Simulation summary

With SevenNet-l3i5 (machine-learned potential), we obtain for La1 Na1 O6 Sn2 (I4̄2m, no. 121) a volume of 13.3 Å³ per atom. Calculations on O4 Ru1 V1 (Cmmm, no. 65) with CHGNet 0.3.0 (machine-learned potential) (remark: doubtful: it relaxed to a cell whose proportions differ from the given one's by over 8%; without LO-TO splitting) yield a highest zone-center phonon frequency of 548 cm⁻¹. With PBE, we obtain for Fe₂AlB₂ MAB phase a formation energy of -0.40 eV per atom. Calculations on Ca7 La1 (P6̄m2, no. 187) ((0001)-plane biaxial strain: -3%) with r²SCAN yield a density of states within about 0.2 eV of the Fermi level of 1.356 states/eV per atom, an energy relative to the unstrained cell of 12.21 meV/atom and a mean in-plane stress, positive in tension of -1.577 GPa. Calculations on Al2 As1 Ga4 P5 (Cm, no. 8) ((001)-plane biaxial strain: +2%) with RPBE yield a calculated band gap of 1.08 eV. With PET-OMat-S (machine-learned potential), we obtain for Mo1 O8 Ta2 V1 (Cm, no. 8) ((001)-plane biaxial strain: +1%) an energy relative to the unstrained cell of 2.673 meV/atom and a mean in-plane stress, positive in tension of 3.033 GPa. With PET-MAD-S 1.6 (machine-learned potential), we obtain for Hf1 N4 Ti1 Zr2 (Imm2, no. 44) ((001) biaxial strain, ε∥ = +1.5%, ε⊥ = 0) an energy relative to the unstrained cell of 9.558 meV/atom and a mean in-plane stress, positive in tension of 8.771 GPa. With MACE-MPA-0 (machine-learned potential), we obtain for B20 RuSi ((001)-plane biaxial strain: -2.25%) a volume of 12.9 Å³ per atom. With PBE, we obtain for C1 O4 Sn1 (P2₁, no. 4) an elastic Debye temperature of 405.8 K. Calculations on AlCu (P-6m2) (-2% uniaxial strain along [1-100]) with r²SCAN yield a volume of 13.1 Å³ per atom. In the lab, unstrained AlCu (C2/m) shows a volume of 14.03 Å³/atom (diffraction). With PET-OMat-S (machine-learned potential), we obtain for rock-salt GaP (Fm-3m) a bulk modulus of 93 GPa. Experimentally, GaP (F-43m) has a bulk modulus of 88.7 GPa. With PBEsol, we obtain for Bi2 Nb1 Te3 (P3̄m1, no. 164) (at the lattice parameters of Bi₂SbTe₃) (remark: doubtful) a density of states within about 0.2 eV of the Fermi level of 1.221 states/eV per atom. Calculations on Br1 O1 P1 Sb2 (P4/nmm, no. 129) (at the lattice parameters of Sb₂POCl) with PBEsol yield a mean distance to the nearest neighbour of 2.548 Å and a mean distance from the Br site to its 9 nearest neighbours of 3.151 Å. Calculations on C1 Hf1 Si1 W1 (R3m, no. 160) with PET-OMat-S (machine-learned potential) yield a volume of 14.3 Å³ per atom. Calculations on Cu2 Mg1 O4 (I4₁/amd, no. 141) with MACE-MPA-0 (machine-learned potential) yield a formation energy of -1.24 eV per atom. Calculations on Al1 C2 Nb1 (P6̄m2, no. 187) with PBEsol yield a formation energy of 0.04 eV per atom. With r²SCAN, we obtain for AgNiPbO4 (Imma) a net magnetic moment of 0.14 μB per atom. Calculations on Al2 La1 (Fd3̄m, no. 227) (at the lattice parameters of CaAl₂) with PBE yield a density of states within about 0.2 eV of the Fermi level of 0.626 states/eV per atom. Calculations on Ba3 O9 Ta1 Ti2 (P4/mmm, no. 123) with WC yield a density of states within about 0.4 eV of the Fermi level of 0.186 states/eV per atom. Calculations on N4 Nb1 Ti3 (P4/mmm, no. 123) with PBE yield a lattice constant a of 3.043 Å, a lattice constant c of 8.574 Å, a density of 6.120 g/cm³ and a mean distance to the nearest neighbour of 2.115 Å. With PBE+D3(BJ), we obtain for Al1 In1 S3 (Cm, no. 8) a formation energy of -0.85 eV per atom. With PBE, we obtain for Ag5 Ti3 (P4/mmm, no. 123) (remark: doubtful) a volume of 17.5 Å³ per atom. Calculations on Hf1 O9 Pb3 Ti2 (P4mm, no. 99) with SevenNet-0 (machine-learned potential) (remark: doubtful: it relaxed to a cell whose proportions differ from the given one's by over 8%) yield a lowest optical phonon at the zone centre (negative if imaginary) of 30.19 cm⁻¹. With PBEsol, we obtain for Cd1 Pb1 Sn1 (Fmmm, no. 69) a volume of 26.3 Å³ per atom.